Computed values

monoclinic Co<sub>4</sub>PdPt (#8), NM calculation by r²SCAN -> lattice parameter a 8.354 Å, cell parameter along the b axis 2.597 Å, cell length c 7.179 Å, D<sub>calc</sub> 12.57 g/cc, mean nearest-neighbor separation 2.476 Å
rhombohedral ZnHfSe<sub>3</sub> (#148), at a pressure of 6 GPa by r²SCAN -> lattice parameter a 6.476 Å, cell length c 17.58 Å, D<sub>calc</sub> 7.500 g/cc, mean nearest-neighbor separation 2.511 Å, ⟨d⟩ from the Se site to its 4 NNs 2.605 Å
hexagonal RuAl<sub>3</sub> (#194), ε<sub>biax</sub> = -1% in the (11-20) plane by r²SCAN -> lattice parameter a 4.181 Å, cell length c 7.868 Å, D<sub>calc</sub> 5.035 g/cc, mean nearest-neighbor separation 2.500 Å, minimum first-shell coordination distance d<sub>min</sub> of Ru 2.414 Å, longest Ru bond length in the first coordination shell 2.786 Å
Fe<sub>2</sub>AlB<sub>2</sub> MAB phase by GGA-PBEsol -> lattice parameter a 2.895 Å, cell parameter along the b axis 11.00 Å, cell length c 2.795 Å, D<sub>calc</sub> 5.983 g/cc, mean nearest-neighbor separation 1.996 Å [observed: a = 2.926, b = 11.025, c = 2.871 Å (orthorhombic AlFe2B2 type, 300 K, X-ray powder diffraction, on the paper's own axes)]